At the r2SCAN level, Hf2InC MAX phase shows a cell volume per atom of 18 A^3/atom.
According to r2SCAN, Rb3NaEr2(IO3)F9 (R3m) has a cell volume per atom of 18 A^3/atom.
At the r²SCAN+rVV10 level, Pd2Pb5Te2 (R-3m) shows a cell volume per atom of 28 A^3/atom.
At the r²SCAN+rVV10 level, Ga2Sn2Ge (I-4) shows a cell volume per atom of 27 A^3/atom.
According to HSE06, B5As4P (I-4m2) has a cell volume per atom of 13 A^3/atom.
According to r2SCAN, NaMg3NbAs4 (P-43m) has a cell volume per atom of 28 A^3/atom.
At the HSE06 level, CPN3 (I212121) shows a cell volume per atom of 18 A^3/atom.
At the r2SCAN level, Mg17Cd22Sb5N6 (P4/mmm) shows a cell volume per atom of 18 A^3/atom.
According to r²SCAN+rVV10, Ba6Pt2Si (P-3m1) has a cell volume per atom of 47 A^3/atom.
According to r²SCAN+rVV10, orthorhombic InS has a cell volume per atom of 24 A^3/atom. Measurements on it find a volume of 23.29 Å³/atom (diffraction).
At the r²SCAN+U level, K5CuO4 (P21/c) shows a cell volume per atom of 18 A^3/atom.
At the r2SCAN level, KLaAl4Si4 (P-3m1) shows a cell volume per atom of 23 A^3/atom.
At the r²SCAN+rVV10 level, BeB2S4 (I-4) shows a cell volume per atom of 14 A^3/atom.
At the r2SCAN level, Pt3IrS8 (P2/m) shows a cell volume per atom of 19 A^3/atom.
At the r2SCAN level, NaSrCaGeN3 (C2/m) shows a cell volume per atom of 15 A^3/atom.
According to r²SCAN+rVV10, KTe2 (Pmma) has a cell volume per atom of 38 A^3/atom.